Computed values

MnRh<sub>6</sub>In<sub>5</sub> (#65) by r²SCAN -> lattice parameter a 4.500 Å, cell parameter along the b axis 13.51 Å, cell parameter along the c axis 6.371 Å, density ρ 10.68 g cm⁻³, nearest-neighbor distance averaged over all atoms 2.739 Å, mean interatomic distance between indium and its 8 nearest neighbouring atoms 2.759 Å
Nb6WIr (Amm2), neutral Nb vacancy (site 2 of 4), 32-atom cell, from the pure elements by N12 (remark: doubtful: it includes the strain energy of another functional's geometry) -> defect formation enthalpy ΔH<sub>f</sub> 2.71 eV
HfRhCoGa (#216) by GGA-PBEsol -> lattice parameter a 6.093 Å, density ρ 12.04 g cm⁻³, nearest-neighbor distance averaged over all atoms 2.638 Å, mean interatomic distance between rhodium and its 8 nearest neighbouring atoms 2.638 Å
KNa<sub>2</sub>Ag<sub>3</sub>P<sub>2</sub> (#166), H<sub>i</sub><sup>0</sup>, 32-atom cell by vdW-DF3-opt2 -> calculated largest gap near E<sub>F</sub> 0.443 eV, calculated highest occupied to lowest unoccupied eigenvalue gap 0.000 eV
SnPtGe (#216) by LDA -> density of states within about 0.4 eV of the Fermi energy 0.401 states/eV per atom
Ni<sub>4</sub>ZnAl<sub>3</sub>(1 1 0) surface (#123), 6.1 Å film by SG4 -> density of states within about 0.2 eV of the Fermi energy 0.469 states/eV per atom
Hf<sub>2</sub>ZrN<sub>2</sub> (#160), V<sub>Hf</sub><sup>0</sup> (site 1 of 2), 35-atom cell, from the pure elements by OFR2 (remark: doubtful: it includes the strain energy of another functional's geometry) -> defect formation enthalpy ΔH<sub>f</sub> 3.22 eV
Ba2SrIrO6 (C2/m) by HSE -> cell volume per atom 15.7 Å^3/atom; vs lab value: Ba2SrIrO6 (R-3m): volume = 15.63 Å³/atom (298 K, diffraction)
AgP2BiS6 (P-1), Se substituting for S (site 2 of 6), 1 in 24 by optB86b-vdW (remark: doubtful: it includes the strain energy of another functional's geometry) -> energy of substitution 0.42 eV
β-PtO<sub>2</sub> (#58) by HSE (remark: doubtful: it includes the strain energy of another functional's geometry) -> formation enthalpy -0.49 eV per atom; vs lab value: PtO2 (phase not stated): formation enthalpy = -134 kJ/mol (298 K)
TlMnAlF<sub>6</sub> (#149) by PBEsol+U -> calculated largest gap near E<sub>F</sub> 4.337 eV, calculated highest occupied to lowest unoccupied eigenvalue gap 4.337 eV
LiSnBr<sub>3</sub>, freestanding sheet by HSE03 -> electron affinity 3.48 eV
In<sub>5</sub>PAs<sub>4</sub>(1 0 0) surface (#44), 8.5 Å film by GGA-PBEsol -> calculated minimum vertical band gap 0.920 eV
SrInAlTe<sub>4</sub>, (100)-oriented film, about 12 Å thick (on the ordered crystal's own axes), with S for the outermost Te by optB88-vdW -> electron affinity 4.36 eV
TiSbP<sub>3</sub> (#6) by GGA-PBEsol -> bulk modulus B 94 GPa
Mg<sub>5</sub>Pd<sub>4</sub>Sn (#123) by BEEF-vdW (remark: doubtful: it includes the strain energy of another functional's geometry) -> formation enthalpy -0.60 eV per atom
RhGaSe<sub>3</sub>, Sn<sub>Ga</sub> in a sheet, 1 in 4 by LDA (remark: doubtful: it includes the strain energy of another functional's geometry) -> energy of substitution 0.56 eV
Mn2Fe2Co (R3m), (11-20) surface, 4.8 Å film by HSE -> net magnetic moment μ 2.72 μ_B/atom
Ba<sub>2</sub>Sr<sub>2</sub>RhAu (#115) by PET-OMat-S (machine-learned potential) (remark: doubtful: the cell and its end members may not have kept one structure) -> ΔH<sub>mix</sub> relative to Sr<sub>4</sub>RhAu (P4/mmm) and Ba<sub>4</sub>RhAu (P4/mmm) 1.748 meV atom⁻¹
CoPt<sub>3</sub>, (111)-oriented film, about 11 Å thick by HSE -> net magnetic moment μ 0.79 μ_B/atom
Sr7In3O2 (P2/m), Fe substituting for In (next to 2 In and 10 Sr), 1 in 6 by HSE -> energy of substitution 2.28 eV
LiVSi<sub>2</sub>O<sub>6</sub> clinopyroxene(1 1 0) surface (#15), 12.5 Å film by GGA-PBEsol -> surface formation energy 0.88 J m-2
MoSi2, (001) film, about 8 Å thick, with Al for the outermost Si by LDA -> work function 3.51 eV
Rh<sub>5</sub>InAl<sub>4</sub> (#123) by HSE (remark: doubtful: it includes the strain energy of another functional's geometry) -> formation enthalpy -1.22 eV per atom
Ba<sub>2</sub>TaAs<sub>3</sub>(1 0 0) surface (#63), 12.8 Å film by HSE -> calculated bandgap energy 0.00 eV
TlNbOF<sub>4</sub> (#5) by SevenNet-0 (machine-learned potential) -> cell volume per atom 21.7 Å^3/atom
Pd<sub>4</sub>Se<sub>3</sub>S<sub>5</sub> (#156) by rVV10 -> density of states within about 0.4 eV of the Fermi energy 0.387 states/eV per atom, ΔH<sub>mix</sub> relative to PdSe<sub>2</sub> (P-3m1) and PdS<sub>2</sub> (P-3m1) 3.124 meV atom⁻¹
RuRh<sub>5</sub>Pd<sub>2</sub> (#139), Pd<sub>Rh</sub><sup>0</sup> (next to 4 Pd, 6 Rh and 2 Ru), 32-atom cell, from the pure elements by MACE-MPA-0 (machine-learned potential) -> defect formation enthalpy ΔH<sub>f</sub> 0.13 eV
Co6Ga5Al (Cmmm), (010) surface, 6.0 Å film by HSE -> density of states within about 0.2 eV of the Fermi energy 0.351 states/eV per atom
Ba<sub>3</sub>FeTa<sub>2</sub>O<sub>9</sub> (#164), Fe<sub>Ta</sub><sup>0</sup>, 30-atom cell, from the pure elements by r²SCAN (remark: doubtful: the reference from which the result counts may be unsound) -> defect formation enthalpy ΔH<sub>f</sub> 4.78 eV
AcOH (#166), P<sub>O</sub>, 1 in 8 by r²SCAN -> cell spin magnetic moment 1 μ_B, largest on-site spin moment 0.498 μ_B
Hf<sub>3</sub>Mn<sub>2</sub>Fe(1 0 1) surface (#123), 11.8 Å film by GGA-PBEsol -> calculated bandgap energy 0.00 eV